DFT results

compound	symmetry	case	theory	remark	ionization energy [eV]	experiment
Ga$_2$SeS	#12	isolated sheet, 2-layer-thick film	r2SCAN+D3(BJ)	-	5.87	-
GeSiO4	Cmmm	(010) surface, 12.3 Å film	PBE+D3(BJ)	-	7.75	-
Zn$_2$SeTe(11-20)	#156	thickness t = 8.4 Å	HSE06@PBE	-	6.07	-
diamond-cubic Ge(001)	-	film thickness: 4.3 Å, termination: H	hybrid DFT (HSE06)	-	5.98	-
CsKSnCl$_6$(110)	#216	thickness t = 7.4 Å	WC	-	7.19	-
trirutile ZnSb$_2$O$_6$(100)	-	thickness t = 9.4 Å	DFT-PBEsol	-	8.07	-
Cd$_3$HgS$_2$Se$_2$(010)	#8	thickness t = 8.6 Å	PBE+D3	-	5.83	-
B$_4$N$_3$P	#166	isolated sheet, 2-layer-thick film	PBE+D3(BJ)	-	5.99	-
θ-Al2O3	C2/m	(001) surface, 5.5 Å film	DFT-PBE	-	6.56	-
Ge$_4$H	-	isolated sheet, H → F in the outermost H layer	LAK	-	7.39	-
wurtzite GaAs(11-20)	-	thickness t = 6.1 Å	DFT (r2SCAN)	-	5.58	GaAs (phase not stated): ionisation energy = 5.47 eV (photothreshold)
Sb$_2$S$_3$	#12	isolated sheet, 2-layer-thick film	HSE06@PBE	-	6.27	-
InBAs$_2$(11-20)	#156	thickness t = 3.8 Å	DFT-PBE	-	5.05	-
BTaO$_4$(110)	#141	thickness t = 4.4 Å	DFT-PBEsol	-	7.93	-
PbSb2O6-type CaSb$_2$O$_6$(11-20)	-	thickness t = 5.3 Å	DFT (r2SCAN)	-	7.63	-
PbC$_2$O$_4$	#2	isolated sheet, 2-layer-thick film	r2SCAN+rVV10	-	5.96	-
sphalerite-type CdSe(110)	-	thickness t = 12.9 Å	BLYP+D3(BJ)	-	5.47	CdSe (wurtzite, P63mc): ionisation energy = 6.62 eV ((110) face, photothreshold)
BeZnSe$_2$(11-20)	#156	thickness t = 7.7 Å	DFT-PBE	-	5.92	-
In$_2$Ga$_2$AlAs$_5$(11-20)	#160	thickness t = 8.3 Å	DFT-PBEsol	-	5.06	-
Na$_4$H$_3$F(110)	#123	thickness t = 7.2 Å	HSE06@PBE	-	5.06	-
ZrS$_2$	#194	isolated sheet, 1L	PBE+D3(BJ)	-	6.86	ZrS2 (P-3m1): ionisation energy = 6.9 eV (single crystal, (001) face, photoemission threshold)
SnF$_2$(111)	#225	thickness t = 13.4 Å	DFT-PBEsol	-	5.53	-
In$_2$TeSe	-	isolated sheet	PBE+D3(BJ)	doubtful	5.31	-
Ga$_2$Al$_3$P$_5$(010)	#8	thickness t = 3.9 Å	DFT-PBEsol	-	5.86	-